Calculated properties

Within r²SCAN, the Hf-Ni-Al compound Hf2Ni6Al5 [Pm-3] is found to have a bulk modulus B of 168 GPa.

Within r²SCAN, tantalum vanadium sulfide (TaVS6) [Pm] is found to have a bulk modulus B of 38 GPa.

MnB (manganese monoboride) [I4_1/amd] was studied in r²SCAN, where its bulk modulus B equals 250 GPa.

Within r²SCAN, titanium technetium oxide (TiTcO4) [C2/m] is found to have a bulk modulus B of 224 GPa.

Within r²SCAN, barium zirconium nitride (BaZrN2) [P4/nmm] is found to have a bulk modulus B of 108 GPa.

GeV2O6 [P42/mnm] was studied in r2SCAN+U, where its bulk modulus B equals 262 GPa.

SbI2Cl [P1] was studied in r2SCAN+rVV10, where its bulk modulus B equals 8 GPa.

barium yttrium gold selenide (BaYAuSe3) [P2_1/m] was studied in r2SCAN+rVV10, where its bulk modulus B equals 49 GPa.

CaPbMgSnTe4 [Pmmm] was studied in r2SCAN+rVV10, where its bulk modulus B equals 46 GPa.

FeNi2Ge2As [Pnma] was studied in r²SCAN, where its bulk modulus B equals 121 GPa.

Within r2SCAN+U, yttrium molybdenum oxide (YMo16O44) [P1] is found to have a bulk modulus B of 35 GPa.

Within r²SCAN, TbCr3Te3 [P-3m1] is found to have a bulk modulus B of 52 GPa.

Within r2SCAN+U, HgNi8O9 [R-3m] is found to have a bulk modulus B of 194 GPa.

Within r2SCAN+rVV10, strontium hafnium sulfide (SrHfS4) [P4_2/mmc] is found to have a bulk modulus B of 82 GPa.

Within r²SCAN, CuH [P63mc] is found to have a bulk modulus B of 119 GPa. Experiment gives it a bulk modulus of 72 GPa (wurtzite, powder, equation of state from earlier experiment).

MnIr [P4/mmm] was studied in GGA-PBEsol, where its bulk modulus B equals 271 GPa.